DFT results

With r2SCAN, we obtain for Ti₂ClF₇ (space group C2/c, #15) a compression modulus of 22 GPa. Calculations on LiB (space group R3̄m, #166) with r²SCAN+D4 yield a compression modulus of 39 GPa. Experimentally, LiB (P63/mmc) has a bulk modulus of 48 GPa. With r2SCAN, we obtain for MoFeGe (space group F-43m) a compression modulus of 219 GPa. Calculations on zircon-type YAsO4 (space group I41/amd) with r2SCAN yield a compression modulus of 140 GPa. Experimentally, it has a bulk modulus of 142 GPa (zircon, powder, 300 K, high-pressure XRD). Calculations on PbV2O7 (space group C2) with r²SCAN+U yield a compression modulus of 70 GPa. With r2SCAN, we obtain for CuCaSrSF₃ (space group P4/nmm, #129) a compression modulus of 78 GPa. Calculations on ordered MoTe₁.₅Se₀.₅ (space group P6₃/mmc, #194) with r²SCAN+rVV10 yield a compression modulus of 41 GPa. Calculations on Ba₅Si₄O₈Cl₁₀ (space group P3̄m1, #164) with r2SCAN yield a compression modulus of 27 GPa. With r2SCAN, we obtain for ZrSnTe (space group P4/nmm) a compression modulus of 88 GPa. With r²SCAN+rVV10, we obtain for Al₇Ga₂As₉ (space group P31m, #157) a compression modulus of 77 GPa. With r2SCAN, we obtain for Nb₁₇MnO₁₈ (space group Pmmm, #47) a compression modulus of 248 GPa. With r²SCAN+rVV10, we obtain for W₂NiLa₆O₁₃Cl₅ (space group P1̄, #2) a compression modulus of 103 GPa. With r²SCAN+rVV10, we obtain for NiMg₄Te₄ (space group R3m, #160) a compression modulus of 41 GPa. Calculations on Ca12Ti11H2O33 (space group P1) with r²SCAN+U yield a compression modulus of 152 GPa. With r2SCAN, we obtain for TbCu4Ag (space group F-43m) a compression modulus of 121 GPa. Calculations on MnSi₂O₅ (space group C2/c, #15) with r²SCAN+U yield a compression modulus of 159 GPa. With LDA, we obtain for NbHf₁₁Sc₄N₁₆ (space group P4/mmm, #123) a compression modulus of 289 GPa. With r2SCAN, we obtain for Mn4NiBi2 (space group I4/mcm) a compression modulus of 64 GPa. With r2SCAN, we obtain for MgBaCs₂H₆ (space group Fm3̄m, #225) a compression modulus of 24 GPa. With r2SCAN, we obtain for Pd₄CsS₂ (space group Cmmm, #65) a compression modulus of 54 GPa. With r2SCAN, we obtain for Rh₂LaP (space group Cmcm, #63) a compression modulus of 143 GPa. Calculations on Cs3Ag3Sb2 (space group R-3m) with r²SCAN+rVV10 yield a compression modulus of 20 GPa. Calculations on Lu₄Ge₃ (space group I4̄3d, #220) with r2SCAN yield a compression modulus of 80 GPa. With r²SCAN+rVV10, we obtain for Th3O4Te2 (space group I4/mmm) a compression modulus of 58 GPa.